NaCeSe2 (R-3m), (11-20) surface, 12.7 Å film by HSE06 => net magnetization 0.25 μB/atom
EuC₂(100) slab (I4/mmm, tetragonal), 9.5 Å thick film by r2SCAN => net magnetization 2.28 μB/atom
Co₂NiCu(100) slab (I4̄m2, tetragonal), 7.0 Å thick film by r2SCAN => net magnetization 1.11 μB/atom
Fe₂Co₃Pt₄ (C2/m, monoclinic) by EV93 => net magnetization 1.43 μB/atom
CaMnIrGe2 (I-4m2), (100) surface, 8.0 Å film by r2SCAN+rVV10 => net magnetization 0.70 μB/atom
PuIn(101) slab (P4/mmm, tetragonal), 10.5 Å thick film by r2SCAN => net magnetization 2.88 μB/atom
La₂NiTiO₆(010) slab (P2₁/c, monoclinic), 5.5 Å thick film by r2SCAN+rVV10 => net magnetization 0.20 μB/atom
CoV (Pm-3m) by optB86b-vdW+SOC => net magnetization 0.93 μB/atom
LaCoBC (P4/nmm) by r2SCAN => net magnetization 0.20 μB/atom
RhNi₃(100) slab (I4/mmm, tetragonal), 5.3 Å thick film by HSEsol (remark: doubtful: the cells may be in different spin or electronic states, so their differences needn't come from the stated change) => net magnetization 0.97 μB/atom
NaTbS₂(112̄0) slab (R3̄m, rhombohedral), 4.0 Å thick film by HSE06 => net magnetization 1.50 μB/atom
SrCoAsO₆(112̄0) slab (P312, trigonal), 9.7 Å thick film by r2SCAN => net magnetization 0.22 μB/atom
Zn₂AlIn₂MnS₈ (C2/m, monoclinic) by PBEsol => net magnetization 0.29 μB/atom
Pt₄NiCu₅, film, in (100) orientation,, thickness t ≈ 13 Å (ordered-cell indices), Ru substitution at the outermost Cu sites by HSE06 => net magnetization 0.48 μB/atom
MnFeCo₄Ni₄ (Pmm2, orthorhombic) by r2SCAN => net magnetization 1.69 μB/atom
Ti2Cu3Al (P63/mmc), (10-10) surface, 12.8 Å film by PBEsol => net magnetization 0.42 μB/atom
Sr₂MnO₃F(100) slab (P4/nmm, tetragonal), 3.8 Å thick film by optB88-vdW (remark: not the ground state) => net magnetization 0.57 μB/atom
CoPtNi2 (I-4m2), (100) surface, 3.6 Å film by PBEsol => net magnetization 0.98 μB/atom
Pt₃Ni(112̄0) slab (R3̄m, rhombohedral), 4.1 Å thick film by HSE03 => net magnetization 0.75 μB/atom
Li14MnCuO9 (P3) by PBEsol => net magnetization 0.16 μB/atom
Fe₃CoNi₃ (R3m, rhombohedral) by r2SCAN => net magnetization 1.78 μB/atom
FeCo2Pt5Ni2 (P2/m), (110) surface, 6.9 Å film by HSE06 => net magnetization 1.23 μB/atom
CoPt (P4/nmm, tetragonal) by r2SCAN => net magnetization 1.15 μB/atom [observed: CoPt (P4/mmm): net moment = 1.2 μB/atom]
Co₂PtNi(100) slab (I4/mmm, tetragonal), 7.2 Å thick film by WC => net magnetization 1.21 μB/atom
Fe₂PdPt₅ (I4/mmm, tetragonal) by PBEsol (remark: not the ground state) => net magnetization 1.07 μB/atom
HfNbVMoO6 (R3) by r2SCAN (remark: doubtful: the run may have ended in a false, metastable or unconverged electronic or spin state) => net magnetization 0.50 μB/atom
CoAs₂O₆(101̄1) slab (P3̄1m, trigonal), 6.1 Å thick film by HSE06 (remark: not the ground state) => net magnetization 0.33 μB/atom
Np₄SO₃ (Pm3̄m, cubic) by LDA+U => net magnetization 2.11 μB/atom
Ni₃W (Pm3̄m, cubic) by vdW-DF2 => net magnetization 0.40 μB/atom
CrSeBr (P3m1, trigonal), ultrathin sheet, 3-layer slab by r2SCAN+rVV10 => net magnetization 1.00 μB/atom
ReFeP(010) slab (Pnma, orthorhombic), 5.6 Å thick film by LDA => net magnetization 0.30 μB/atom
Ti₂TaCrN₃ (C2/m, monoclinic) by HSE06 => net magnetization 0.14 μB/atom